DFT results

- LiAl5O8 (Pmna, No. 53), neutral vacancy on the O sublattice (site 2 of 3), 28-atom cell, from the pure elements: PBEsol defect formation energy 6.66 eV
- CrMnTe2 (P-3m1, No. 164): PBE volume 22.6 Å³ per atom
- W3MoO12 (P4mm), neutral Mo-on-W antisite (site 3 of 3), 32-atom cell, from the pure elements: LAK (remark: doubtful: it includes the strain energy of another functional's geometry) defect formation energy 0.85 eV
- zircon-type LuVO4 (I41/amd), (110) surface, 5.0 Å film: HSE06 calculated band gap 4.65 eV [lab value: bulk LuVO4 (I41/amd): band gap 3.8 eV (single crystal)]
- Cu3Sn (P63/mmc), neutral Sn vacancy, 24-atom cell: r2SCAN+SOC density of states within about 0.4 eV of the Fermi level 0.279 states/eV per atom
- Na3AsS4 (I-43m), (001) surface, 7.0 Å film: LDA (remark: doubtful: it includes the strain energy of another functional's geometry) surface energy 0.45 J/m²
- Sb4P3Cl3 (Pm), S substituting for Cl (site 6 of 6), 16.7% S: r2SCAN density of states within about 0.4 eV of the Fermi level 0.152 states/eV per atom
- NbWS4 (Pm, No. 6), freestanding sheet, 1 layer: LDA density of states within about 0.2 eV of the Fermi level 0.497 states/eV per atom
- BaSrO2 (110) (P4/mmm, No. 123), 13.6 Å film: optB88-vdW (remark: doubtful: it includes the strain energy of another functional's geometry) surface energy 0.56 J/m²
- Hg2Zn3S5, (11-20) film, about 8 Å thick (on the ordered crystal's own axes), with Te for the outermost S: PBEsol mean distance to the nearest neighbour 2.368 Å, height between the outermost atoms 7.537 Å, distance from a replaced site to the nearest atom of the rest of the film 2.550 Å
- Ge3Si3N8 (Pm, No. 6), Ga dopant on a Ge site (site 2 of 3), 1 in 6: HSE06 calculated widest gap near the Fermi level 3.866 eV, calculated gap between filled and empty levels 0.000 eV
- TiVCo2Si2 (Pmn21): PBE energy of formation -0.70 eV per atom
- ilmenite-type ZnSnO3 (R-3): PBEsol+D3(BJ) calculated band gap 1.23 eV [lab value: band gap 3.7 eV (powder, optical absorption)]
- WMoGe2Si2 (C2/m), (100) surface, 4.0 Å film: PBE density of states within about 0.2 eV of the Fermi level 1.037 states/eV per atom
- PtS2 (P-3m1), sheet, 1 layer: PET-MAD-S 1.6+D3(BJ) (machine-learned potential) cleavage energy 0.51 J/m²
- Al5GaAs6 (10-10) (P31m, No. 157), 6.1 Å film: PBE electron affinity 4.50 eV
- B2 RuAl (Pm-3m): PBEsol Poisson's ratio (Hill average) 0.278, longitudinal speed of sound in a polycrystal 6.796 km/s, transverse speed of sound in a polycrystal 3.766 km/s, elastic Debye temperature 528.7 K [lab value: Poisson's ratio 0.28 (polycrystal, experimental column of Table 8)]
- FeCo2, (0001) thin film, about 12 Å thick ({111} on the underlying cubic axes), with Pt for the outermost Co: rSCAN density of states within about 0.2 eV of the Fermi level 0.590 states/eV per atom, spin polarisation near the Fermi level -51.05 %, largest spin moment on one atom 2.956 μB
- SrBiO2Cl (Cmcm, No. 63): PBE density 5.774 g/cm³, mean distance to the nearest neighbour 2.496 Å, lattice constant a 5.794 Å, lattice constant b 12.74 Å, lattice constant c 5.675 Å, mean distance from Cl to its 20 nearest neighbours 3.719 Å [lab value: a = 5.711, b = 12.408, c = 5.589 Å (powder X-ray diffraction, on the paper's own axes)]
- HgZnSSe (P3m1): PBEsol lattice constant a 4.023 Å, lattice constant c 6.786 Å
- Ti2TaAl3 (Pmmm), (110) surface, 9.2 Å film: RPBE work function 4.09 eV
- Y2HfZrO7 (Imma, No. 74): HSE06@PBE calculated band gap 4.76 eV
- MgZnO2 (P3m1), (11-20) surface, 8.2 Å film: HSE06@PBE ionization potential 7.23 eV
- α-SnO, freestanding sheet, 2 layers: vdW-DF-cx cleavage energy 0.56 J/m²
- MgHgZn3S5 (Cm, No. 8), neutral vacancy on the Zn sublattice (site 3 of 3), 30-atom cell: SCAN (remark: doubtful: the moment doesn't fit the electron count, so bands are partly filled on this k-mesh) calculated widest gap near the Fermi level 1.543 eV, calculated gap between filled and empty levels 0.000 eV
- B2 CoAl (Pm-3m, No. 221): WC density of states within about 0.2 eV of the Fermi level 0.376 states/eV per atom
- Li3BS3 (Pnma), neutral Li vacancy (site 2 of 2), 28-atom cell: PBE0 calculated widest gap near the Fermi level 3.308 eV, net spin moment of the cell 1 μB, largest spin moment on one atom 0.237 μB
- Pt2GeSi, (001) thin film, about 7 Å thick (on the ordered crystal's own axes): r2SCAN+rVV10 work function 4.94 eV
- LiNbO3 (C2/c, No. 15): r2SCAN volume 12.0 Å³ per atom [lab value: LiNbO3 (R3c): volume 10.62 Å³/atom (293 K, diffraction)]
- K3ZnH5 (I4/mcm), neutral Zn vacancy, 36-atom cell, from the pure elements: MACE-MPA-0 (machine-learned potential) defect formation energy 2.24 eV
- TaW3S8 (Pmm2, No. 25), neutral vacancy on the S sublattice (site 4 of 4), 24-atom cell, from the pure elements: r2SCAN+D3(BJ) defect formation energy 3.15 eV
- Mg2CdSnO4 (Pm), Cu substituting for Mg (site 1 of 2), 1 in 8: rev-vdW-DF2 lattice constant a 3.518 Å, lattice constant b 3.979 Å, lattice constant c 7.493 Å, mean distance from the doped site to its 5 nearest neighbours 2.254 Å, change in volume per atom 0.596 %